We ran GGA-PBE on PdCoGeSi (space group Pm) and found that its calculated energy band gap is 0.00 eV.
We ran r²SCAN+D3(BJ) on Ga2TeSe (space group P-6m2) (under an applied pressure of 1 GPa) and found that its average volume per atom is 26.4 A^3/atom.
When MoNiSi (space group F-43m) is calculated with GGA-PBE (remark: without LO-TO splitting), the maximum zone-center phonon frequency (no LO-TO splitting) is 284 cm-1.
We ran r²SCAN+rVV10 on HfPtS4 (space group P2/m) and found that its average volume per atom is 20.6 A^3/atom.
We ran LAK on HfTi2TaSi4 (space group Pmmm) (under an applied pressure of 8 GPa) and found that its mean density of states in a window of roughly ±0.2 eV centred on E_F is 0.497 states/eV per atom.
We ran PBE+D3(BJ) on W2SSe3 (space group P-3m1) and found that its ΔH_f is -0.65 eV atom⁻¹.
We ran PBE+D3(BJ) on HfTiS4 (space group P-3m1) (uniaxial strain ∥ [0001]: +2.4%) (remark: without LO-TO splitting) and found that its maximum zone-center phonon frequency (no LO-TO splitting) is 358 cm-1.
We ran GGA-PBEsol on InAlO3 (space group Pm-3m) and found that its volumetric mass density is 6.340 g/cc, its average nearest-neighbor distance is 1.991 Å, its cell parameter a is 3.677 Å and its ⟨d_NN⟩ (In site, 12-fold coordination) is 2.600 Å.
We ran GGA-PBE on Li2TaVO6 (space group R-3) (remark: doubtful) and found that its hole effective mass (harmonic mean over directions) is 1.933 mₑ.
When titania (TiO2) (space group P4_2/nmc) (under an applied pressure of 8 GPa) is calculated with GGA-PBEsol, the conduction-band effective mass is 0.65 mₑ. In experiments on TiO2 (anatase, I41/amd) at ambient pressure, the electron mass is 1 m_e (single crystal).
When NaCuNiO2 (space group Pnma) is calculated with PBE+U, the cell parameter a is 6.168 Å, the unit cell dimension b is 3.027 Å and the unit cell dimension c is 13.50 Å.
When Ti2Ta2NbIr5 (space group P4/mmm) is calculated with GGA-PBE, the mean density of states in a window of roughly ±0.2 eV centred on E_F is 0.783 states/eV per atom.
When Fe3Co2Ni (space group P-3m1) is calculated with GGA-PBE (remark: doubtful: it includes the strain energy of another functional's geometry), the ΔH_f is 0.01 eV atom⁻¹.
When CoPtPdNi (space group P4mm) is calculated with PET-OMat-S (machine-learned potential), the ΔH_f is -0.04 eV atom⁻¹.
We ran GGA-PBEsol on TiC2O6 (space group C222) and found that its hole effective mass (harmonic mean over directions) is 1.977 mₑ.
When Si2Al3 (space group Immm) is calculated with SevenNet-0 (machine-learned potential) (remark: doubtful: it relaxed to a cell whose proportions differ from the given one's by over 8%), the average volume per atom is 15.8 A^3/atom.
When K2Ge2Cl3Br3 (space group P-4m2) is calculated with PET-OMAD-S (machine-learned potential), the lowest Γ-point phonon frequency excluding acoustic modes (imaginary reported as negative) is -118.2 cm-1.
When CoAl5 (space group P2/m) (biaxial ε_∥ = -1%, (001) plane) is calculated with GGA-PBE, the average volume per atom is 14.5 A^3/atom.
When potassium lutetium sulfide (KLuS2) (space group R-3m) (biaxial ε_∥ = +3%, (10-10) plane) is calculated with r²SCAN+rVV10, the average volume per atom is 25.4 A^3/atom. As measured, unstrained KLuS2 (R-3m) has a volume of 24.61 Å³/atom (301 K, diffraction).
We ran GGA-PBEsol on sodium lanthanum titanate (NaLaTi2O6) (space group I-42m) and found that its calculated energy band gap is 2.08 eV.
When RuCoAl2 (space group P4/mmm) (uniaxial strain ∥ [110]: +2%) is calculated with GGA-PBEsol, the mean density of states in a window of roughly ±0.2 eV centred on E_F is 0.605 states/eV per atom, the Fermi-surface average of v_F is 3.984 10⁵ m/s, the strain energy is 3.622 meV atom⁻¹ and the uniaxial stress (tension positive) is 4.703 GPa.
We ran optB88-vdW on a two-dimensional crystal of ZrSnS2Se2 (uniaxially strained by +1% along a shortest lattice vector) and found that its ionization energy is 6.11 eV.
We ran LDA on ScN (space group P63/mmc) (+2.25% shear strain between [0001] and [1-100]) and found that its average nearest-neighbor distance is 2.117 Å, its minimum first-shell distance around N is 2.117 Å and its distance from N to its farthest first-shell neighbor is 2.212 Å.
When ScAl2BN4 (space group Amm2) (in the unit cell of GaAl2BN4) is calculated with LDA (remark: doubtful: the gap is so narrow that the bands may be crossed or inverted), the calculated lowest direct bandgap is 0.894 eV.